First-principles data

Crystal; Symmetry; Method; Result; experimental value
fcc PdH; -; AM05; "isotropic shear modulus 49.8 GPa; isotropic Young's modulus 138 GPa; isotropic Poisson's ratio 0.387; elastic constant C11 246 GPa; elastic constant C12 182 GPa; elastic constant C13 182 GPa"; -
orthorhombic OsB₂; Pmmn; RPBE; "isotropic shear modulus 164 GPa; isotropic Young's modulus 416 GPa; isotropic Poisson's ratio 0.270; elastic constant C11 520 GPa; elastic constant C12 171 GPa; elastic constant C13 121 GPa"; Young's modulus 410 GPa
rock-salt KBr; -; optB88-vdW; "isotropic shear modulus 8.88 GPa; isotropic Young's modulus 22.7 GPa; isotropic Poisson's ratio 0.278; elastic constant C11 43.3 GPa; elastic constant C12 4.0 GPa; elastic constant C13 4.0 GPa"; shear modulus 7.86 GPa (rock salt, 300 K, Hill average of single-crystal constants, ultrasonic pulse), Young's modulus 26.9 GPa (cubic, single crystal), Poisson's ratio 0.283 (298.15 K), C11 35 GPa (single crystal, 298 K, adiabatic), C12 5.8 GPa (cubic, single crystal, 298 K)
KI; Fm-3m; DFT (r2SCAN); "isotropic shear modulus 6.65 GPa; isotropic Poisson's ratio 0.272; elastic constant C44 4.0 GPa; elastic constant C66 4.0 GPa"; shear modulus 6.2 GPa (cubic), Poisson's ratio 0.3, C44 3.75 GPa (single crystal, 295.55 K, Brillouin scattering)
CsSCN; Pnma; SCAN; "isotropic shear modulus 5.14 GPa; isotropic Young's modulus 13.8 GPa; isotropic Poisson's ratio 0.340; elastic constant C11 20.3 GPa; elastic constant C12 7.5 GPa; elastic constant C13 15.2 GPa"; -
brownmillerite Sr₂Co₂O₅; Ima2; PBE+U; "isotropic shear modulus 43.8 GPa; isotropic Young's modulus 112 GPa; isotropic Poisson's ratio 0.282; elastic constant C11 132 GPa; elastic constant C12 76.8 GPa; elastic constant C13 56.1 GPa"; -
CePO4; P21/c; r2SCAN+rVV10; "isotropic shear modulus 57.4 GPa; isotropic Young's modulus 149 GPa; isotropic Poisson's ratio 0.301; elastic constant C11 267 GPa; elastic constant C12 75.8 GPa; elastic constant C13 74.0 GPa"; shear modulus 58 GPa (polycrystal), Young's modulus 150 GPa (polycrystal)
alpha-ZrW₂O₈; -; BLYP; "isotropic shear modulus 31.0 GPa; isotropic Young's modulus 82.9 GPa; isotropic Poisson's ratio 0.337; elastic constant C11 134 GPa; elastic constant C12 60.0 GPa; elastic constant C13 60.0 GPa"; C11 128.4 GPa (alpha, cubic, 300 K, resonant ultrasound), C12 75.5 GPa (0 K, resonant ultrasound)
cubic CdS; F4̄3m; vdW-DF2; "isotropic shear modulus 15.2 GPa; isotropic Young's modulus 41.1 GPa; isotropic Poisson's ratio 0.352; elastic constant C11 57.5 GPa; elastic constant C12 40.6 GPa; elastic constant C13 40.6 GPa"; "CdS (P63mc): shear modulus 15 GPa, Poisson's ratio 0.38; CdS (hexagonal, P63mc): Young's modulus 42 GPa (polycrystal, 293 K)"
Ti₂GeC MAX phase; P6₃/mmc; vdW-DF-cx; "isotropic shear modulus 114 GPa; isotropic Young's modulus 279 GPa; isotropic Poisson's ratio 0.222; elastic constant C11 303 GPa; elastic constant C12 82.7 GPa; elastic constant C13 107 GPa"; -
geversite (PtSb₂); -; vdW-DF2; "isotropic shear modulus 38.1 GPa; isotropic Young's modulus 97.1 GPa; isotropic Poisson's ratio 0.273; elastic constant C11 146 GPa; elastic constant C12 33.8 GPa; elastic constant C13 33.8 GPa"; C11 260 GPa (pyrite, single crystal, 298 K, ultrasonic pulse-echo), C12 68 GPa (pyrite, single crystal, 298 K, ultrasonic pulse-echo)
olivine Mg₂SiO₄; -; BEEF-vdW; "isotropic shear modulus 75.2 GPa; isotropic Young's modulus 185 GPa; isotropic Poisson's ratio 0.232; elastic constant C11 181 GPa; elastic constant C12 61.6 GPa; elastic constant C13 57.9 GPa"; shear modulus 80 GPa (forsterite, 298 K, ultrasonic interferometry), Young's modulus 201 GPa (orthorhombic, 293 K, polycrystal average from single-crystal data), Poisson's ratio 0.24 (olivine, single crystal, 298 K, Hill average from single-crystal elastic constants, ultrasonic pulse)
alpha-NbO₂; -; RPBE; "isotropic shear modulus 76.9 GPa; isotropic Young's modulus 203 GPa; isotropic Poisson's ratio 0.321; elastic constant C11 295 GPa; elastic constant C12 126 GPa; elastic constant C13 137 GPa"; shear modulus 97.7 GPa (tetragonal, 298 K, Hill average from single-crystal constants, ultrasonic pulse), Poisson's ratio 0.319 (tetragonal, 296 K, Hill average from single-crystal constants, ultrasonic pulse), C11 433 GPa (low-temperature phase (distorted rutile), single crystal, low temperature), C12 93 GPa (295 K, ultrasonic velocities), C13 171 GPa (low-temperature phase (distorted rutile), single crystal, low temperature)
Gd₃Ga₅O₁₂; Ia3̄d; rev-vdW-DF2; "isotropic shear modulus 79.2 GPa; isotropic Young's modulus 204 GPa; isotropic Poisson's ratio 0.287; elastic constant C11 260 GPa; elastic constant C12 110 GPa; elastic constant C13 110 GPa"; shear modulus 88.25 GPa (garnet, single crystal, 298 K, Hill average of single-crystal constants, adiabatic, ultrasonic pulse), Young's modulus 225 GPa (single crystal, undoped), Poisson's ratio 0.28 (garnet, single crystal, average from measured elastic constants, Brillouin scattering), C11 287.03 GPa (garnet, single crystal, 293 K), C12 116 GPa (garnet)
wurtzite BeO; P63mc; rev-vdW-DF2; "isotropic shear modulus 157 GPa; isotropic Young's modulus 379 GPa; isotropic Poisson's ratio 0.205; elastic constant C11 438 GPa; elastic constant C12 119 GPa; elastic constant C13 83.3 GPa"; shear modulus 162 GPa (bromellite, isotropic average), Young's modulus 352 GPa, Poisson's ratio 0.26 (hexagonal, ceramic, 99.5% pure), C11 470 GPa (bromellite, 298 K), C12 126.5 GPa (single crystal, 300 K), C13 88.48 GPa (wurtzite, single crystal, 298 K, adiabatic)
MgCr₂O₄; Cmcm; AM05; "isotropic shear modulus 101 GPa; isotropic Young's modulus 259 GPa; isotropic Poisson's ratio 0.278; elastic constant C11 341 GPa; elastic constant C12 119 GPa; elastic constant C13 76.0 GPa"; -
L12 Ni₃Si; -; B3LYP; "isotropic shear modulus 89.0 GPa; isotropic Young's modulus 233 GPa; isotropic Poisson's ratio 0.309; elastic constant C11 292 GPa; elastic constant C12 159 GPa; elastic constant C13 159 GPa"; Young's modulus 139.3 GPa
LiLuF₄; I4₁/a; DFT (r2SCAN); "isotropic shear modulus 35.6 GPa; isotropic Young's modulus 94.9 GPa; isotropic Poisson's ratio 0.331; elastic constant C11 138 GPa; elastic constant C12 59.3 GPa; elastic constant C13 68.0 GPa"; -
orthorhombic CsPbBr3; Pnma; BLYP; "isotropic shear modulus 6.31 GPa; isotropic Young's modulus 16.6 GPa; isotropic Poisson's ratio 0.316; elastic constant C11 23.9 GPa; elastic constant C12 8.8 GPa; elastic constant C13 13.5 GPa"; Young's modulus 15.8 GPa
hexagonal HoMnO₃; P6₃cm; rVV10; "isotropic shear modulus 71.7 GPa; isotropic Young's modulus 187 GPa; isotropic Poisson's ratio 0.304; elastic constant C11 217 GPa; elastic constant C12 106 GPa; elastic constant C13 125 GPa"; -
scheelite-type ZrGeO₄; -; rev-vdW-DF2; "isotropic shear modulus 90.6 GPa; isotropic Young's modulus 238 GPa; isotropic Poisson's ratio 0.315; elastic constant C11 394 GPa; elastic constant C12 168 GPa; elastic constant C13 131 GPa"; -
Cd₂SiO₄; Fddd; vdW-DF3-opt2; "isotropic shear modulus 41.5 GPa; isotropic Young's modulus 112 GPa; isotropic Poisson's ratio 0.347; elastic constant C11 184 GPa; elastic constant C12 66.6 GPa; elastic constant C13 130 GPa"; -
cattierite (CoS₂); -; BLYP; "isotropic shear modulus 51.6 GPa; isotropic Young's modulus 131 GPa; isotropic Poisson's ratio 0.274; elastic constant C11 151 GPa; elastic constant C12 70.0 GPa; elastic constant C13 70.0 GPa"; -
monoclinic Cu₂GeS₃; -; MS2; "isotropic shear modulus 34.5 GPa; isotropic Young's modulus 90.5 GPa; isotropic Poisson's ratio 0.313; elastic constant C11 139 GPa; elastic constant C12 56.8 GPa; elastic constant C13 48.5 GPa"; -
GaP; -; MS2; "isotropic shear modulus 56.9 GPa; isotropic Young's modulus 140 GPa; isotropic Poisson's ratio 0.229; elastic constant C11 139 GPa; elastic constant C12 59.3 GPa; elastic constant C13 59.3 GPa"; shear modulus 56.5 GPa, Young's modulus 142.9 GPa (zincblende, isotropic polycrystal average), Poisson's ratio 0.31 (single crystal), C11 141.2 GPa (single crystal, 300 K), C12 62.03 GPa (zinc blende, 300 K)
CsCl-type LaAg; Pm3̄m; BEEF-vdW; "isotropic shear modulus 14.3 GPa; isotropic Young's modulus 39.1 GPa; isotropic Poisson's ratio 0.364; elastic constant C11 57.8 GPa; elastic constant C12 43.0 GPa; elastic constant C13 43.0 GPa"; C11 60.3 GPa (270 K, elastic constant measurement), C12 43.2 GPa (270 K, elastic constant measurement)
beta-FeB; Pnma; HSE06+D3; "isotropic shear modulus 150 GPa; isotropic Young's modulus 349 GPa; isotropic Poisson's ratio 0.166; elastic constant C11 312 GPa; elastic constant C12 51.9 GPa; elastic constant C13 103 GPa"; Young's modulus 600 GPa (orthorhombic), Poisson's ratio 0.15
A15 Mo₃Si; Pm3̄n; revPBE+D3; "isotropic shear modulus 151 GPa; isotropic Young's modulus 384 GPa; isotropic Poisson's ratio 0.269; elastic constant C11 537 GPa; elastic constant C12 148 GPa; elastic constant C13 148 GPa"; Young's modulus 295 GPa (A15), C11 505 GPa (single crystal, nanoindentation)
K; Im3̄m; DFT (PBEsol); "isotropic shear modulus 1.32 GPa; isotropic Young's modulus 3.56 GPa; isotropic Poisson's ratio 0.342; elastic constant C11 4.2 GPa; elastic constant C12 3.5 GPa; elastic constant C13 3.5 GPa"; shear modulus 1.3 GPa (bcc), Young's modulus 3.52 GPa, Poisson's ratio 0.352, C11 3.7 GPa (bcc, single crystal, 298 K), C12 3.153 GPa (single crystal)
BeAl2O4; Pnma; vdW-DF-cx; "isotropic shear modulus 152 GPa; isotropic Young's modulus 372 GPa; isotropic Poisson's ratio 0.220; elastic constant C11 416 GPa; elastic constant C12 118 GPa; elastic constant C13 105 GPa"; shear modulus 160 GPa (single crystal, aggregate average of measured single-crystal elastic constants), Young's modulus 446 GPa, Poisson's ratio 0.3
delta-NbN; -; DFT (PBE); "isotropic shear modulus 128 GPa; isotropic Young's modulus 338 GPa; isotropic Poisson's ratio 0.318; elastic constant C11 669 GPa; elastic constant C12 130 GPa; elastic constant C13 130 GPa"; shear modulus 165 GPa (Voigt average of elastic constants measured by neutron scattering), Young's modulus 400 GPa (sound velocity), Poisson's ratio 0.26 (sound velocity), C11 608 GPa (295 K, neutron scattering), C12 134 GPa (295 K, neutron scattering)
alunite (KAl₃(SO₄)₂(OH)₆); -; optB86b-vdW; "isotropic shear modulus 53.8 GPa; isotropic Young's modulus 127 GPa; isotropic Poisson's ratio 0.181; elastic constant C11 188 GPa; elastic constant C12 48.5 GPa; elastic constant C13 27.8 GPa"; -